DFT results

Ag3PdNi (P2/m), 4 GPa; DFT-r2SCAN (remark: doubtful); volume 15.0 Å³ per atom
Cu2ZrP2 (P-3m1); DFT-PBEsol; volume 15.0 Å³ per atom
B2CTe (I-42d); DFT-PBEsol; volume 11.3 Å³ per atom
La2BiO2 (I4/mmm); DFT-r2SCAN; volume 23.7 Å³ per atom
Mo4CuPt3 (Amm2); r2SCAN+SOC; volume 14.8 Å³ per atom
TiAl2 (P6/mmm); TM; volume 15.7 Å³ per atom [experimental value: TiAl2 (Cmmm): volume 16.09 Å³/atom (diffraction)]
Bi3S3O2 (I4/mmm), +3% uniaxial strain along [100]; r2SCAN+D3(BJ)-ATM; volume 20.8 Å³ per atom [experimental value: unstrained Bi3S3O2 (I4/mmm): volume 20.31 Å³/atom (diffraction)]
AlBP2 (R3m), at 8 GPa; mBEEF; volume 14.9 Å³ per atom
Al2BAs3 (P3m1); DFT-PBEsol; volume 19.8 Å³ per atom
Zn4SSe2Te (Cmmm); DFT-PBEsol; volume 18.7 Å³ per atom
TiSn3Se8 (P2/m), uniaxial [100] strain of +3.6%; HSE06+D3(BJ); volume 24.0 Å³ per atom
Pb4SnTe5 (I4/mmm); GFN1-xTB (tight binding); volume 29.2 Å³ per atom